We ran r²SCAN on orthorhombic Er3Cu3AlSi2 in Cmc21, No. 36 and found that its volume per atom is 18.2 A^3/atom. We ran r²SCAN on tetragonal MgCoGa2 in I4/mmm, No. 139 and found that its volume per atom is 14.3 A^3/atom. We ran r2SCAN+rVV10 on orthorhombic Al2AsSCl in Pmm2, No. 25 and found that its volume per atom is 25.9 A^3/atom. We ran HSE on NiAs-type MgS and found that its volume per atom is 17.6 A^3/atom. When MgS (Fm-3m) is measured, the volume is 17.61 Å³/atom (diffraction). We ran HSE on In4GaAs5 in C2 and found that its volume per atom is 27.3 A^3/atom. We ran r²SCAN on orthorhombic Lu2BeO4 in Pnma, No. 62 and found that its volume per atom is 12.0 A^3/atom. When rhombohedral Sc2In2S in R-3m, No. 166 is calculated with r²SCAN, the volume per atom is 22.6 A^3/atom. When rhombohedral Ba6Ca2As2Te5 in R-3m, No. 166 is calculated with r2SCAN+rVV10, the volume per atom is 39.5 A^3/atom.